Computed values

Formula & Symmetry & Case & Theory & Remark & Result & expt. \\
\hline
orthorhombic Fe$_2$CoPt & Pmmm & - & PET-OMat-S (machine-learned potential) & - & bulk modulus 186 GPa & - \\
perovskite lanthanum yttrium oxide & - & - & HSE03 & - & calculated band gap 6.08 eV & - \\
tetragonal Ca$_5$OSe$_4$ & I4/mmm & - & PBEsol & - & calculated band gap 1.62 eV & - \\
RbLuO2 & R-3m & - & PBE0@PBE & - & calculated smallest direct gap 6.021 eV & - \\
hexagonal SrFe$_3$NiB & P6/mmm & - & PBE & - & lattice constant a 5.257 Å; lattice constant c 6.945 Å & - \\
trigonal GaAl$_5$P$_3$As$_3$ & P3m1 & - & PBEsol & - & mean electron effective mass 0.36 electron masses & - \\
monoclinic ordered In$_{0.5}$Ga$_{0.25}$Al$_{0.25}$N & Pc & (001) in-plane biaxial strain of -0.8% & PBEsol & - & volume 12.8 Å³ per atom & - \\
tetragonal TiSi$_3$C$_4$ & P$\bar{4}$m2 & +2.4% [001] uniaxial strain, lateral dimensions fixed & PBEsol & - & mean distance to the nearest neighbour 1.922 Å; shortest distance from Ti to its first shell of neighbours 2.029 Å; longest distance from Ti to its first shell of neighbours 2.029 Å & - \\
TaMoSe3S & P3m1 & - & PBE+D3(BJ) & - & formation energy -0.80 eV per atom & - \\
trigonal GaAlNP & P3m1 & - & LDA & doubtful & shear modulus (Hill average) 59.60 GPa; Young's modulus (Hill average) 153.7 GPa; elastic constant C11 197.3 GPa; elastic constant C12 91.37 GPa; elastic constant C13 67.96 GPa; elastic constant C33 249.3 GPa & - \\
Li2MgMn3O8 & R-3m & - & HSEsol & - & net magnetic moment 0.64 μB per atom & Li2MgMn3O8 (P4332): net moment 0.643 μB/atom (roughly, at 1.8 K, by magnetisation measurements, on a polycrystal) \\
HgGaSSe & - & sheet & PBE & - & density of states within about 0.2 eV of the Fermi level 0.363 states/eV per atom & - \\
rhombohedral Co$_3$PdSi$_4$ & R3 & - & SevenNet-l3i5 (machine-learned potential) & - & elastic constant C44 45.42 GPa & - \\
tetragonal ordered PbS$_{0.25}$Se$_{0.75}$ & I4/mmm & - & r2SCAN & doubtful: the cells may differ in a second way, such as a distortion that only some of them made, so their differences needn't come from the stated change & energy relative to the Pmm2 order 0.434 meV/atom & - \\
orthorhombic ordered Ba$_{0.5}$Sr$_{0.5}$TiO$_3$ & Pmm2 & ε_[100] = +0.75%, uniaxial & PBEsol & - & longest distance from Ba to its first shell of neighbours 2.872 Å; mean transverse strain -0.241 % & - \\
cubic CsO$_4$Cl & - & (001) in-plane biaxial strain of +2.4% & PW91 & - & lowest optical phonon at the zone centre (negative if imaginary) 36.46 cm⁻¹ & - \\
tetragonal ordered Mg$_{0.2}$Cd$_{0.8}$O & I$\bar{4}$m2 & - & PBE & doubtful: it includes the strain energy of another functional's geometry & formation energy -1.22 eV per atom & - \\
NiAs-type AuSn & - & at 2 GPa & revTPSS & - & volume 22.0 Å³ per atom & AuSn (P63/mmc) at ambient pressure: volume 22.35 Å³/atom (diffraction) \\
rhombohedral ordered ZnSn$_{0.5}$Ge$_{0.5}$O$_3$ & R3 & (10$\bar{1}$0) in-plane biaxial strain of +1.5% & rigid-ion Morse (force field) & - & volume 10.4 Å³ per atom & - \\
tetragonal rutile tin dioxide & - & - & PBE & - & lowest optical phonon at the zone centre (negative if imaginary) 112.3 cm⁻¹ & - \\
tetragonal Ni$_2$TlS$_2$ & I4/mmm & - & LDA & - & density of states within about 0.2 eV of the Fermi level 0.853 states/eV per atom & - \\
hexagonal ordered AlIn$_{0.5}$Ga$_{0.5}$O$_3$ & P$\bar{6}$m2 & - & LDA & - & volume 10.7 Å³ per atom & - \\
Zr$_2$TaTiSe$_8$ & - & 2D slab & WC & doubtful & work function 5.12 eV & - \\
rhombohedral ordered Sn$_{0.2}$Si$_{0.8}$C & R3m & (0001) in-plane biaxial strain of -1.5% & LAK & - & hole mass (harmonic mean over directions) 0.626 m_e; energy relative to the unstrained cell 8.871 meV/atom; mean in-plane stress, positive in tension -8.180 GPa & - \\
monoclinic ordered Ge$_{0.75}$Si$_{0.25}$O$_2$ & C2/m & ε_[100] = -2.4%, uniaxial & PBEsol & - & calculated smallest direct gap 2.416 eV & - \\
tetragonal NaAgO & I4/mmm & initial symmetry I4/mmm & PBE & - & calculated smallest direct gap 1.480 eV & - \\
CaSnS2 & Cmmm & - & PBEsol & - & bulk modulus 61 GPa & - \\
α-germanium monosulfide & - & - & r2SCAN & doubtful: it includes the strain energy of another functional's geometry & formation energy -0.25 eV per atom & formation enthalpy -69 kJ/mol (298 K) \\
rhombohedral Ag$_3$CuCl$_4$ & R$\bar{3}$m & - & PET-OMAD-S (machine-learned potential) & - & lowest optical phonon at the zone centre (negative if imaginary) 24.97 cm⁻¹ & - \\
tetragonal Co$_2$ZrSi$_2$ & I4/mmm & ε_[110] = -1.5%, uniaxial & PBEsol & - & lowest optical phonon at the zone centre (negative if imaginary) 172.8 cm⁻¹ & - \\
cubic scandium arsenide & F$\bar{4}$3m & - & MS2 & without LO-TO splitting & highest zone-center phonon frequency 262 cm⁻¹ & - \\
tetragonal HfRu$_2$VO$_8$ & P$\bar{4}$m2 & - & r2SCAN & - & volume 12.2 Å³ per atom & - \\